Simulation summary

[r²SCAN] cubic VMoTc2 (space group Fm-3m, cubic): maximum magnetic moment on an individual atom = 0.49 μ_B, μ_0M_s = 0.08 T, magnitude of the spin polarization at the Fermi level = 42 %, magnetic energy difference ΔE = E_other − EFM (lowest-energy other order) = 5 meV per magnetic atom
[r²SCAN] Zr2Sn (space group P63/mmc): crystal density = 7.54 g/cm3, cohesive energy of the solid = 5.39 eV per atom, density of states at the Fermi energy = 0.24 per eV per atom
[r²SCAN] cubic Dy3Ni6Si2 (space group Im-3m, cubic): bulk elastic modulus = 131 GPa
[evGW0] orthorhombic ordered Ga0.25Al0.75N (space group Pmn21, orthorhombic): calculated bandgap energy = 5.8 eV; vs experimental value: Ga0.25Al0.75N (alloy, wurtzite, P63mc): band gap = 5.25 eV (film, 300 K, deep-UV photoluminescence)
[r²SCAN] tetragonal Nd2Ni2In (space group I41/amd, tetragonal): crystal density = 7.85 g/cm3, signed distance to the hull of all other phases (positive above) = 5 meV/atom, density of states at the Fermi energy = 0.65 per eV per atom
[r²SCAN] rhombohedral Ba2Pd3Ag8Cd6(10-11) slab (space group R-3m, rhombohedral): workfunction = 3.3 eV
[r2SCAN+rVV10] Ta2WMo2O14 (space group P1): shear modulus G = 37 GPa, tensile modulus = 80 GPa
[r²SCAN] orthorhombic KTcO3 (space group Cmmm, orthorhombic): formation energy per atom = -1.8 eV per atom
[r2SCAN+rVV10] orthorhombic ordered Sn0.5Ge0.5F2 (space group Aem2, orthorhombic): calculated bandgap energy = 4.4 eV
[r2SCAN+U] monoclinic YCuO2 (space group C2/m, monoclinic): bulk elastic modulus = 93 GPa
[r²SCAN] monoclinic ordered Cs0.5K2.5B6O10Br(001) slab (space group Pm, monoclinic) (remark: may be polar): surface formation energy = 0.6 J m⁻²
[r²SCAN] Co10Te3 (space group P63/mmc): cell volume per atom = 16 A^3/atom
[r2SCAN+rVV10] tetragonal K9Sb3H5F (space group P4mm, tetragonal): crystal density = 2.65 g/cm3, signed distance to the hull of all other phases (positive above) = -6 meV/atom, cohesive energy of the solid = 2.34 eV per atom
[derived from HSE06, and from the study of a defect (r2SCAN, against HSE06's band edges)] NdVO4 (space group P21/c), interstitial H (remark: 4f levels left out): H⁺ formation energy at the hydrogen donor level = 1.42 eV
[r²SCAN] rhombohedral BaLaGaHfO6 (space group R3, rhombohedral): crystal density = 7.85 g/cm3, signed distance to the hull of all other phases (positive above) = 66 meV/atom, cohesive energy of the solid = 6.47 eV per atom
[HSE] monoclinic K2LaTh5O11N (space group P21/m, monoclinic): cell volume per atom = 16 A^3/atom
[r2SCAN+rVV10] Ba4Sr12LaAsS16 (space group P-1), neutral S vacancy, S-rich: defect formation enthalpy ΔHf = 5.4 eV
[band alignment in G0W0 (on r2SCAN's bands)] rhombohedral LaBO3(01-18) slab (space group R-3c, rhombohedral) (remark: a learned potential puts a cut that couldn't be used 0.29 J/m² lower): E_vac − E_VBM (G0W0, lowest-energy surface) = 6.63 eV, G0W0 electron affinity of the most stable surface = -0.53 eV
[r²SCAN] tetragonal Ta4Ru3Pd2 (space group I4/mmm, tetragonal): formation energy per atom = -0.3 eV per atom
[HSE] monoclinic SiSe (space group C2/m, monoclinic): calculated direct gap Eg^dir = 1.43 eV, calculated electronic band gap Eg with SOC included = 1.43 eV
[HSE] orthorhombic RbSnBr2Cl (space group Pnma, orthorhombic): calculated bandgap energy = 1.8 eV
[r2SCAN+U] MgFe5O9 (space group P-1): shear modulus G = 89 GPa, tensile modulus = 231 GPa
[r²SCAN] Ti9Ta3Sn3C8As3 (space group Pm): cell volume per atom = 14 A^3/atom
[HSE] Hg2Nb2O7 (space group Fd-3m): calculated bandgap energy = 2.1 eV; vs experimental value: band gap = 1.8 eV (n-type electrode)